First-principles data

KAlTe2 (space group #140), (110) slab by r²SCAN -> ionization potential 3.44 eV
Cu2MgGeSe4 (space group #121), (001) slab by r²SCAN -> ionization potential 5.01 eV
RbNbN2 (space group #61), (102) slab by r²SCAN -> ionization potential 2.58 eV
K3Ge(OH)S3·H2O (space group #2), (001) slab by r2SCAN+rVV10 -> ionization potential 4.69 eV
cadmium selenide (space group #225), (100) slab by r²SCAN -> ionization potential 5.64 eV [observed: CdSe (P63mc): ionisation energy 6.62 eV (photoemission)]
ytterbium(II) bromide (space group #61), (111) slab by r²SCAN -> ionization potential 3.11 eV
SrMgAs2O7 (space group #14), (10-4) slab by r²SCAN -> ionization potential 7.37 eV
Be2PN3 (space group #36), (100) slab by r²SCAN -> ionization potential 6.45 eV
ZrCoBi (space group F-43m), (110) surface, no spin by r2SCAN+rVV10 -> ionization potential 4.13 eV
Mg2ZnO3 (space group #36), (010) slab by r²SCAN -> ionization potential 5.65 eV
thortveitite-type zinc pyrovanadate, (110) slab by r²SCAN -> ionization potential 7.68 eV
Ba2BiInSe5 (space group #36), (010) slab by r2SCAN+rVV10 -> ionization potential 5.53 eV
t-lanthanum niobate, (010) slab by r²SCAN -> ionization potential 7.15 eV
AgRhS2 (space group #11), (100) slab by r²SCAN -> ionization potential 5.54 eV
clinoenstatite (MgSiO3) (space group P21/c), (110) surface by r²SCAN -> ionization potential 7.25 eV
Ca5MgO6 (space group #12), (131) slab by r2SCAN+rVV10 -> ionization potential 4.34 eV